Within r2SCAN+U, PdNi8Zn7O16 in R-3m is found to have a maximum atomic magnetic moment μ_max of 1.69 Bohr magnetons and a spontaneous magnetization of 0.08 T.

Within r2SCAN meta-GGA, GdLaO2 in R-3m is found to have a maximum atomic magnetic moment μ_max of 6.86 Bohr magnetons, a spontaneous magnetization of 0.00 T, an unsigned degree of spin polarisation at EF of 0.00 % and a lowest energy among non-FM spin configurations, referenced to FM of -9 meV per magnetic atom.

Fe3O2(O2)3 in R-3m was studied in r2SCAN meta-GGA (remark: the magnetic order is undecided), where its maximum atomic magnetic moment μ_max equals 3.65 Bohr magnetons, its spontaneous magnetization equals 0.55 T, its unsigned degree of spin polarisation at EF equals 43 % and its lowest energy among non-FM spin configurations, referenced to FM equals -213 meV per magnetic atom.

Within r2SCAN meta-GGA, V2In2O7 in Fd-3m (remark: the magnetic order is undecided) is found to have a maximum atomic magnetic moment μ_max of 0.80 Bohr magnetons, a spontaneous magnetization of 0.20 T, an unsigned degree of spin polarisation at EF of 97 % and a lowest energy among non-FM spin configurations, referenced to FM of 1 meV per magnetic atom.

V2MnO5 in Cmcm was studied in r2SCAN+U, where its maximum atomic magnetic moment μ_max equals 3.94 Bohr magnetons, its spontaneous magnetization equals 0.00 T and its lowest energy among non-FM spin configurations, referenced to FM equals -12 meV per magnetic atom.

La4PdCu3 in Pmm2 was studied in r2SCAN meta-GGA (remark: the magnetic order is undecided), where its maximum atomic magnetic moment μ_max equals 0.06 Bohr magnetons, its spontaneous magnetization equals 0.02 T and its unsigned degree of spin polarisation at EF equals 1 %.

Within r2SCAN meta-GGA, CuMoGe24Si32P6 in P1 is found to have a maximum atomic magnetic moment μ_max of 0.31 Bohr magnetons, a spontaneous magnetization of 0.00 T and a lowest energy among non-FM spin configurations, referenced to FM of -6 meV per magnetic atom.

NbBi7Ag8F32 in I4/mmm was studied in r2SCAN0 (remark: the magnetic order is undecided), where its maximum atomic magnetic moment μ_max equals 1.16 Bohr magnetons and its spontaneous magnetization equals 0.03 T.

MnZnGe2O6 in C2/c was studied in r2SCAN+U, where its maximum atomic magnetic moment μ_max equals 4.25 Bohr magnetons, its spontaneous magnetization equals 0.00 T and its lowest energy among non-FM spin configurations, referenced to FM equals -2 meV per magnetic atom.

Within r2SCAN meta-GGA, Hf4UN5 in R-3m (remark: the magnetic order is undecided) is found to have a maximum atomic magnetic moment μ_max of 1.60 Bohr magnetons, a spontaneous magnetization of 0.00 T, an unsigned degree of spin polarisation at EF of 0.00 % and a lowest energy among non-FM spin configurations, referenced to FM of -4 meV per magnetic atom.

MnSb2O4 in P42/mbc was studied in r2SCAN+U, where its maximum atomic magnetic moment μ_max equals 4.21 Bohr magnetons, its spontaneous magnetization equals 0.00 T and its lowest energy among non-FM spin configurations, referenced to FM equals -26 meV per magnetic atom. In experiments on MnSb2O4 (P42/mbc), the ordered moment is 4.52 μB (for Mn, neutron powder diffraction).

PdCd15O8Te8 in C2 was studied in r2SCAN meta-GGA, where its maximum atomic magnetic moment μ_max equals 0.77 Bohr magnetons, its spontaneous magnetization equals 0.00 T and its lowest energy among non-FM spin configurations, referenced to FM equals -20 meV per magnetic atom.

Within r2SCAN+rVV10, Gd4As3 in I-43d is found to have a maximum atomic magnetic moment μ_max of 7.30 Bohr magnetons, a spontaneous magnetization of 2.13 T, an unsigned degree of spin polarisation at EF of 22 % and a lowest energy among non-FM spin configurations, referenced to FM of 81 meV per magnetic atom.

Within r2SCAN meta-GGA, Mn13Ge2 in C2/m is found to have a maximum atomic magnetic moment μ_max of 3.70 Bohr magnetons, a spontaneous magnetization of 0.00 T and an unsigned degree of spin polarisation at EF of 0.00 %.

Within r2SCAN meta-GGA, NbFeBe in Imma is found to have a maximum atomic magnetic moment μ_max of 2.15 Bohr magnetons, a spontaneous magnetization of 0.00 T, an unsigned degree of spin polarisation at EF of 0.00 % and a lowest energy among non-FM spin configurations, referenced to FM of -38 meV per magnetic atom.

InSc in P4/mmm was studied in r2SCAN+rVV10, where its maximum atomic magnetic moment μ_max equals 0.39 Bohr magnetons, its spontaneous magnetization equals 0.00 T, its unsigned degree of spin polarisation at EF equals 0.00 % and its lowest energy among non-FM spin configurations, referenced to FM equals -49.2 meV per magnetic atom.

Within HSE06 hybrid DFT, V3BaO8 in P21/m is found to have a maximum atomic magnetic moment μ_max of 0.68 Bohr magnetons, a spontaneous magnetization of 0.00 T and a lowest energy among non-FM spin configurations, referenced to FM of -1 meV per magnetic atom.

Within r2SCAN meta-GGA, MoAlO3 in P21/m is found to have a maximum atomic magnetic moment μ_max of 0.51 Bohr magnetons, a spontaneous magnetization of 0.00 T and a lowest energy among non-FM spin configurations, referenced to FM of -57 meV per magnetic atom.

FeTbSi in P4/nmm was studied in r2SCAN meta-GGA (remark: 4f moments left out), where its maximum atomic magnetic moment μ_max equals 2.37 Bohr magnetons, its spontaneous magnetization equals 0.00 T, its unsigned degree of spin polarisation at EF equals 0.00 % and its lowest energy among non-FM spin configurations, referenced to FM equals -31 meV per magnetic atom. In the lab, FeTbSi (P4/nmm) shows a saturation moment per atom of 1.37 μB (PbFCl type).

Na2CrF4 in P21/c was studied in r2SCANh (remark: the magnetic order is undecided), where its maximum atomic magnetic moment μ_max equals 3.09 Bohr magnetons, its spontaneous magnetization equals 0.53 T and its lowest energy among non-FM spin configurations, referenced to FM equals 0.0 meV per magnetic atom.

Si15AsF64 in P-43m was studied in rev-vdW-DF2 (remark: the magnetic order is undecided), where its maximum atomic magnetic moment μ_max equals 0.16 Bohr magnetons and its spontaneous magnetization equals 0.01 T.

TaNbS4 in Pm was studied in r2SCAN+rVV10, where its maximum atomic magnetic moment μ_max equals 0.47 Bohr magnetons, its spontaneous magnetization equals 0.00 T and its lowest energy among non-FM spin configurations, referenced to FM equals -33 meV per magnetic atom.

NiCu2SiO5 in C2/m was studied in r2SCAN+U, where its maximum atomic magnetic moment μ_max equals 1.71 Bohr magnetons, its spontaneous magnetization equals 0.00 T and its lowest energy among non-FM spin configurations, referenced to FM equals -9 meV per magnetic atom.

CuPt2La3 in Pnma was studied in r2SCAN meta-GGA (remark: the magnetic order is undecided), where its maximum atomic magnetic moment μ_max equals 0.03 Bohr magnetons, its spontaneous magnetization equals 0.02 T and its unsigned degree of spin polarisation at EF equals 10 %.